Simulation summary

[LDA] ordered Cd0.75Hg0.25Te (space group Cm), (010) surface plane, thickness t = 9.2 Å: calculated band gap = 1.5 eV; vs measured: Cd0.75Hg0.25Te (alloy, F-43m): optical gap 1.15 eV (film, electrodeposited as x = 0.72, annealed at 300 C with Hg loss, optical absorption)
[PBE] orthorhombic RhGe: lattice constant a = 5.715 Å, lattice constant b = 3.354 Å, lattice constant c = 6.487 Å, density = 9.377 g/cm³, mean distance to the nearest neighbour = 2.494 Å, shortest distance between two atoms = 2.494 Å; vs measured: a = 5.704, b = 3.215, c = 6.504 Å (orthorhombic MnP-type, Pnma setting, single crystal X-ray diffraction, on the paper's own axes), density 9.7 g/cm³ (calculated from X-ray cell)